Simulation summary

We ran DFT (PBE) on BaZrS3 (P63/mmc, no. 194) (at the lattice parameters of BaZrSe3) and found that its theoretical minimum direct energy gap is 0.323 eV. In the lab, unstrained BaZrS3 (distorted perovskite, Pnma) shows a band gap of 1.83 eV (powder, diffuse reflectance and transmittance).
When PbCdSeTe (R3m, no. 160) is calculated with PBE+D3(BJ), the theoretical minimum direct energy gap is 1.019 eV.
We ran PBE0@PBE on W3MoSe4Te4 (Pmm2, no. 25) (+3% biaxial strain parallel to (010)) and found that its theoretical minimum direct energy gap is 1.857 eV.
We ran HSE03 on Mg3GeZn2O6 (P3m1, no. 156) (at the lattice parameters of Mg3CdZn2O6) and found that its theoretical minimum direct energy gap is 1.950 eV.
We ran r2SCAN+D3(BJ) on Ga2TeSe (Cm, no. 8) (applied [100]–[010] shear of +4.5%) and found that its theoretical minimum direct energy gap is 1.150 eV. Experiment gives GaTe0.5Se0.5 (alloy, monoclinic, C2/m) a band gap of 1.8 eV (nanostructure, photoluminescence).
We ran HSE06@PBE on Li2O (Fm-3m) (-0.8% biaxial strain in the (111) plane) and found that its theoretical minimum direct energy gap is 7.176 eV.
We ran HSE06@PBE on NaSbTe2 (R-3m, no. 166) (+3.6% uniaxial deformation along [0001]) and found that its theoretical minimum direct energy gap is 1.543 eV. In the lab, unstrained NaSbTe2 (alloy, Fm-3m) shows a band gap of 0.47 eV.
We ran DFT (PBEsol) on CaO and found that its theoretical minimum direct energy gap is 3.928 eV. Experiment gives it a smallest direct gap of 7.08 eV (assigned to Γ though others put the least direct gap at X, at an unstated temperature).
When MgCdW2O8 (P2, no. 3) is calculated with HSE06@PBE, the theoretical minimum direct energy gap is 4.955 eV.
We ran HSEsol on a two-dimensional (2D) nanosheet of BiSbSe3 and found that its theoretical minimum direct energy gap is 1.319 eV.
When GeSi3 (C2/m, no. 12) (at 4 GPa) is calculated with GFN1-xTB (tight binding), the theoretical minimum direct energy gap is 0.682 eV.
We ran HSE06@PBE on Tl2SiF6 (Fm-3m, no. 225) (-1% biaxial strain parallel to (111)) and found that its theoretical minimum direct energy gap is 6.016 eV.